First-principles data

PET-MAD-S 1.6 (machine-learned potential) predicts that K2CaZnF6 (space group Fm-3m) has a lowest optical phonon at the zone centre (negative if imaginary) of -62.08 cm⁻¹. r2SCAN-L predicts that the Ti-Mn-Pd compound Ti$_{3}$Mn$_{2}$Pd (space group #123) has an energy of formation of -0.41 eV per atom. r2SCAN gives potassium palladium hydride (K$_{2}$PdH$_{2}$) (space group #139) a hole mass (harmonic mean over directions) of 1.125 m_e. HSE06 gives AsNbP$_{3}$Ta$_{3}$ (space group #8) a volume of 16.0 Å³ per atom. r2SCAN predicts that strontium calcium sulfide (Sr$_{2}$CaS$_{3}$) (space group #164) has a volume of 26.1 Å³ per atom. PBEsol predicts that the Cu-Ni compound Cu$_{4}$Ni (space group #12) (on the lattice of Cu4Al) has an electron-phonon coupling constant λ of 0.101 and an electrons' mean free path at 300 K of 29.40 nm. PET-OMAD-S (machine-learned potential) predicts that calcium gallium silicide (Ca$_{2}$GaSi$_{3}$) (space group #25) (remark: without LO-TO splitting) has a top optical phonon of 446 cm⁻¹. r2SCAN gives In$_{2}$SSe$_{2}$ (space group #9) an energy of formation of -0.70 eV per atom. optPBE-vdW gives the Ba-Pt-Pb compound BaPtPb$_{3}$ (space group #107) (remark: without LO-TO splitting) a top optical phonon of 128 cm⁻¹. SCAN gives Ag (+1.6% uniaxial strain along [111]) a volume of 17.1 Å³ per atom. Experimentally, unstrained Ag (Fm-3m) has a volume of 17.06 Å³/atom (diffraction). mBJ gives magnesium silver gallium selenide (Mg$_{2}$AgGaSe$_{4}$) (space group #121) a mean electron mass of 0.24 electron masses. PET-OMat-S+D3(BJ) (machine-learned potential) predicts that Se (space group #154) has a volume of 27.5 Å³ per atom. Experiment gives Se (P21/c) a volume of 29.25 Å³/atom (150 K, diffraction).